Simulation summary

orthorhombic Cs2RbAl2AsSe3 [Pnma, No. 62] was studied in r²SCAN+rVV10, where its G equals 11 GPa and its elastic modulus equals 27 GPa.

TeO3 [R-3c] was studied in hybrid DFT (HSE06), where its calculated bandgap energy equals 3.0 eV. When TeO3 (R-3c) is measured, the band gap is 3.1 eV (reanalysis of a published diffuse reflectance spectrum).

Within r²SCAN+rVV10, hexagonal InTaW8Se6S12 [P6_3/mmc, No. 194] is found to have a Wulff-averaged surface energy of 0.32 J/m^2, a surface area fraction of the dominant form on the equilibrium crystal shape of 83 %, a flatness of the Wulff polyhedron of 9.12 and an elongation of the equilibrium crystal habit of 1.

the (100) monoclinic Pa2GeO6 surface [Cc, No. 9] was studied in r²SCAN+rVV10 (remark: may be polar), where its surface formation energy equals 1.1 J/m^2.

orthorhombic Sc2HfO5 [Cmc2_1, No. 36] was studied in DFT (r2SCAN), where its formation energy equals -3.8 eV per atom.

the (111) cubic cobalt digermanide surface [Fm-3m, No. 225] (without spin polarization) was studied in DFT (r2SCAN), where its workfunction equals 4.9 eV.

Within DFT (r2SCAN), monoclinic GaB6 [C2/m, No. 12] (remark: with most of the surface rearranged) is found to have an elongation of the equilibrium crystal habit of 1.03, a flatness of the Wulff polyhedron of 2.32, a surface area fraction of the dominant form on the equilibrium crystal shape of 53 %, a Wulff-averaged surface energy of 1.07 J/m^2, an E_f of a 5 nm nanoparticle of 0.161 eV per atom and a sphericity (Wulff construction) of 0.79.

monoclinic Y3InSe5 [P2_1/m, No. 11] was studied in r²SCAN+rVV10, where its calculated bandgap energy equals 1.1 eV.

rhombohedral lanthanum oxychloride [R-3m, No. 166] was studied in DFT (r2SCAN), where its formation energy equals -3.4 eV per atom. In experiments on LaOCl (P4/nmm), the formation enthalpy is -1005 kJ/mol (powder, 298 K, LaCl3 hydrolysis equilibrium with La solution calorimetry).

triclinic MgMo3S4 [P1, No. 1] was studied in r²SCAN+rVV10, where its V/N equals 18 Å^3/atom.

trigonal NaMgAlH6 [P321, No. 150] was studied in DFT (r2SCAN), where its bulk modulus equals 45 GPa.

Within hybrid DFT (HSE06), monoclinic ThHf2O6 [C2/m, No. 12] is found to have a V/N of 15 Å^3/atom.